Crystal  Symmetry  System  Theory  Remark  Result  experimental value
CuAgAl2C2O2Cl8  P1  -  DD-RSH-CAM  -  computed energy band gap 8.36 eV  -
ordered AgIn$_{0.5}$Ga$_{0.5}$O$_2$  #187  -  PBEsol  -  arithmetic mean of the Voigt and Reuss shear moduli 36.23 GPa; Hill-averaged Young's modulus 99.81 GPa; stiffness matrix element C11 187.1 GPa; stiffness matrix element C12 84.74 GPa; stiffness matrix element C13 89.42 GPa  -
SrMg2PAs  P3m1  -  PET-OMat-S (machine-learned potential)  without LO-TO splitting  ω$_{max}$(Γ) 290 1/cm  -
Ti2Se  P63/mmc  -  r2SCAN  -  lowest Γ-point phonon frequency excluding acoustic modes (imaginary reported as negative) 99.29 1/cm  -
ZrScAg$_8$  #83  -  PET-OMat-S (machine-learned potential)  -  mean atomic volume 18.3 Å³/atom  -
Al$_4$NP$_2$As  #160  -  PET-OMat-S (machine-learned potential)  without LO-TO splitting  ω$_{max}$(Γ) 667 1/cm  -
CaGa2O4  P21/m  -  MACE-MPA-0 (machine-learned potential)  -  mean atomic volume 11.8 Å³/atom  CaGa2O4 (P21/c): volume 13.29 Å³/atom (diffraction)
ordered AgIn$_{0.5}$Al$_{0.5}$SSe  #1  -  r2SCAN  -  computed minimum direct band gap 1.308 eV  -
Ge5Si3  R3m  +2.4% uniaxial strain along [11-20]  HSEsol  without LO-TO splitting  ω$_{max}$(Γ) 420 1/cm  -
Rb$_3$K$_3$TeS$_2$Se$_3$  #146  +0.75% uniaxial strain along [1-100]  r2SCAN  -  mean atomic volume 37.3 Å³/atom  -
Ti$_5$Pd  #123  -  PBEsol  -  stiffness matrix element C33 153.4 GPa; stiffness matrix element C44 72.81 GPa; directionally averaged bare plasma frequency 3.553 eV; ab-plane unscreened plasma frequency 3.952 eV; c-axis Drude plasma frequency 2.578 eV; directionally averaged resistivity–mean free path product 10.51 10⁻¹⁶ Ω m²  -
InAl$_5$AsSb$_5$  #156  -1.5% biaxial strain in the (11-20) plane  r2SCAN  -  energy relative to the unstrained structure 4.859 meV per atom; average in-plane stress (σ$_{xx}$ + σ$_{yy}$)/2 (tensile > 0) -1.791 GPa  -
Zr2As  P-62m  -  HSE06  -  E$_{form}$ -1.05 eV/atom  -
YbCo2  I41/amd  -  optB88-vdW  4f moments left out  electronic density of states near the Fermi level (within about 0.4 eV) 1.296 states/eV per atom; degree of spin polarisation around E$_F$ -50.29 %; max. atomic spin moment m$_s$ 1.086 Bohr magnetons  -
4H-SiC  -  -  r2SCAN  -  lowest Γ-point phonon frequency excluding acoustic modes (imaginary reported as negative) 199.8 1/cm  -
ordered Ge$_{0.7}$Sn$_{0.3}$  #44  -  PBEsol  -  electronic density of states near the Fermi level (within about 0.2 eV) 0.075 states/eV per atom; arithmetic mean of the Voigt and Reuss shear moduli 33.60 GPa; Hill-averaged Young's modulus 84.22 GPa; ν$_H$ 0.253; empirical Vickers hardness estimate 5.074 GPa; longitudinal sound speed in the polycrystalline material 4.315 km/s  -
SrHfO$_3$  #63  -1.5% biaxial strain in the (010) plane  PBEsol  without LO-TO splitting  ω$_{max}$(Γ) 825 1/cm  -
YInGa2N4  I-4  -3.6% biaxial strain in the (001) plane  PBEsol  -  static dielectric constant κ 12.2  -
ordered WGe$_{0.5}$Si$_{1.5}$  #129  -  r2SCAN  -  electronic density of states near the Fermi level (within about 0.4 eV) 0.127 states/eV per atom  -
MnBeZn2O4  I-42m  -  CAM-B3LYP  -  magnetic moment per atom 0.62 μ_B/atom  -
TaRuCu  #107  -  PBEsol  -  electronic density of states near the Fermi level (within about 0.2 eV) 0.563 states/eV per atom; mean Fermi speed 1.933 10⁵ m/s; arithmetic mean of the Voigt and Reuss shear moduli 75.30 GPa; Hill-averaged Young's modulus 204.0 GPa; stiffness matrix element C11 284.2 GPa; stiffness matrix element C12 244.8 GPa  -
Ta$_2$Cu  #69  -  PET-OMat-S (machine-learned potential)  -  E$_{form}$ 0.07 eV/atom  -
HfNb$_3$S$_6$  #148  -  PBEsol  -  average electron effective mass 0.42 m₀  -
YSH  #187  +1.6% biaxial strain in the (11-20) plane  rMGGAC  -  computed energy band gap 2.50 eV  -